Simulation summary

| formula | space group | functional | average volume per atom [A^3/atom] | experiment |
|---|---|---|---|---|
| Bi₂CuSe₃Cl | C2/m | r2SCAN+rVV10 | 26.4 | - |
| Sr2TeI2 | R-3m | HSE06+D3 | 39.7 | - |
| Li₁₁TiSb₅ | Cm | r²SCAN | 20.4 | - |
| Y₄P₂Cl₃ | P3̄m1 | vdW-DF-cx | 23.3 | - |
| Sc₅SbSe₄ | Immm | r²SCAN | 21.4 | - |
| Zn3Mn3(AsO4)4 | P21/c | r2SCAN+U | 12.8 | - |
| wurtzite zinc telluride | - | r2SCAN+rVV10 | 28.2 | volume = 27.59 Å³/atom (diffraction) |
| Al₈SiO₁₄ | Pmc2₁ | r2SCAN+rVV10 | 11.2 | - |
| Cs₂MnFe(CN)₆ (cesium manganese ferrocyanide) | Fm3̄m | r²SCAN | 18.0 | - |
| Nd₅AsSe₄ | Immm | r²SCAN | 26.8 | - |
| Fe5Al6 | I4/mmm | r²SCAN | 12.3 | - |
| LaYPd₄ | F4̄3m | r²SCAN | 19.4 | - |